Calculated properties

| Crystal | Space group | Case | expt. | Theory | Remark | ω_max(Γ) [cm⁻¹] |
|---|---|---|---|---|---|---|
| ordered InP0.25As0.75 | #160 | - | - | PBEsol | without LO-TO splitting | 307 |
| ordered NbS1.5Se0.25Te0.25 | #156 | - | - | GFN1-xTB (tight binding) | without LO-TO splitting | 367 |
| wurtzite MgO | P63mc | - | MgO (rocksalt, Fm-3m): highest zone-centre phonon 396 cm⁻¹ (single crystal, 300 K, infrared spectroscopic ellipsometry) | PBE | without LO-TO splitting | 522 |
| NbPb2CGe2 | #156 | - | - | PET-OMat-S (machine-learned potential) | without LO-TO splitting | 726 |
| lanthanum yttrium oxide (LaYO3) | #156 | under 7.5 GPa | - | PET-OMat-S (machine-learned potential) | without LO-TO splitting | 501 |
| LiCa3MgB3N6 | #166 | +3.6% equibiaxial strain in (0001) | - | PBEsol | without LO-TO splitting | 1721 |
| Ca2ZrTiO6 | P4/mmm | - | - | rigid-ion Morse (force field) | without LO-TO splitting | 1025 |
| molybdenum gallium antimonide (Mo6GaSb) | #200 | - | - | PET-OMAD-S (machine-learned potential) | without LO-TO splitting | 258 |
| ordered Si0.5Ge0.5 | #156 | under uniaxial strain of -1.5% in the [1-100] direction, other dimensions fixed | Si0.5Ge0.5 (diamond-type random alloy, Fd-3m): highest zone-centre phonon 490 cm⁻¹ (film, 300 K, Raman scattering) | GFN1-xTB (tight binding) | without LO-TO splitting | 395 |
| rocksalt HfN | #225 | - | - | MS2 | without LO-TO splitting | 517 |
| wurtzite GaAs | - | - | GaAs (P63mc): highest zone-centre phonon 267 cm⁻¹ (nanostructure, Raman scattering at room temperature) | PBE | without LO-TO splitting | 258 |
| ordered InP0.5As0.5 | #115 | uniaxially strained by +3% along [001] | - | GFN1-xTB (tight binding) | without LO-TO splitting | 322 |
| GaAl2As3 | Imm2 | - | - | PET-MAD-S 1.6 (machine-learned potential) | without LO-TO splitting | 356 |
| B2 PdTi | - | - | - | PBE | without LO-TO splitting | 161 |
| In2NAs | #160 | - | - | PET-OMat-S (machine-learned potential) | without LO-TO splitting | 449 |
| ScInN2 | R-3m | +2% biaxial strain in the (10-10) plane, other dimensions held | - | PBEsol | without LO-TO splitting | 545 |